Crystal	Symmetry	Case	Theory	Remark	Result	expt.
alpha-Si3N4	P31c	+3% biaxial strain in the (11-20) plane	r²SCAN	without LO-TO splitting	top zone-centre optical mode 999 1/cm	unstrained Si3N4 (P31c): highest zone-centre phonon = 1034 cm⁻¹ (powder, Raman spectroscopy at room temperature)
ordered Cs0.5K0.5S	Imm2, No. 44	-	GGA-PBEsol	-	conduction-band effective mass 0.71 mₑ	-
InB4P4Sb	I-4	-	LDA	doubtful: it includes the strain energy of another functional's geometry	formation energy -0.1 eV/atom	-
L12 CuAu3	-	-1% (110) biaxial strain	HSE06	without LO-TO splitting	top zone-centre optical mode 160 1/cm	-
Zn3Ni2Ti3	P-62m, No. 189	at the lattice parameters of Ti3Ni2Au3	r²SCAN	-	mean nearest-neighbor separation 2.586 Å; average Zn-site bond length (12 nearest neighbors) 2.847 Å	-
ordered Cd0.5Hg0.5S	R3m, No. 160	external pressure of 3 GPa	r2SCAN+D3(BJ)-ATM	-	calculated energy band gap 0.5 eV	-
PdTiGeSi	Pmn2_1, No. 31	-	HSE06	-	formation energy -0.5 eV/atom	-
RuOsAs4	P2/m, No. 10	-	GGA-PBEsol	doubtful	static k value 35	-